Simulation summary

ZrSiS (P4/nmm) by PBE+D3 → B0 140 GPa; vs observed: bulk modulus = 141 GPa (tetragonal PbFCl-type, high-pressure synchrotron XRD)
chalcopyrite CdSiP2 by LAK → B0 81 GPa; vs observed: bulk modulus = 97 GPa (chalcopyrite)
zinc blende BP by DFT-HSE06 → ε(0) 8.4; vs observed: static permittivity = 11
rock salt SrS by RPBE → mean atomic volume 28.9 Å^3/atom; vs observed: volume = 27.14 Å³/atom (diffraction)
Rh2VSn (I4/mmm) by DFT-r2SCAN → lattice parameter a 4.128 Å, lattice parameter c 7.170 Å; vs observed: a = 4.062, c = 7.291 Å (tetragonally distorted Heusler)
NbIr (P4/mmm) by DFT-r2SCAN → crystal cohesive energy 7.37 eV/atom
Nb4AlC3 (P6_3/mmc) by LAK → ΔEf -0.60 eV/atom
rutile MgF2 (P42/mnm) by vdW-DF3-opt2 (remark: without LO-TO splitting) → maximum zone-center phonon frequency (no LO-TO splitting) 503 cm-1; vs observed: highest zone-centre phonon = 515 cm⁻¹ (polarized Raman scattering at room temperature)
MnSiO3 (P21/c) by B3LYP, Reuss's bound, as under hydrostatic pressure → B0 60 GPa; vs observed: bulk modulus = 102 GPa (clinopyroxene P21/c)
zinc-blende InSb (F-43m) by PET-MAD, harmonic, on a structure that the potential relaxed and DFT didn't → TO phonon wavenumber at the Brillouin zone centre 175 cm-1; vs observed: zone-centre TO phonon = 22.9 meV (zinc blende, single crystal, 300 K)
delta-Y2S3 by HSE06+D3 → ΔEf -2.43 eV/atom; vs observed: formation enthalpy = -1180 kJ/mol (298 K)
KSbSe2 (P-1) by vdW-DF2 → ΔEf -0.77 eV/atom
Ta4AlC3 (P6_3/mmc) by revTPSS → lattice parameter a 3.112 Å, lattice parameter c 24.129 Å; vs observed: a = 3.11, c = 24.12 Å (α (413 MAX phase))
columbite-type NiNb2O6 by vdW-DF3-opt2 (remark: in its own antiferromagnetic order) → net magnetic moment μ 0.00 μB/atom
AlOCl (Pmmn) by B3LYP (remark: it relaxed far from the starting structure) → calculated E_gap 7.46 eV
half-Heusler TiNiSb by B3LYP (remark: in its own antiferromagnetic order) → net magnetic moment μ 0.00 μB/atom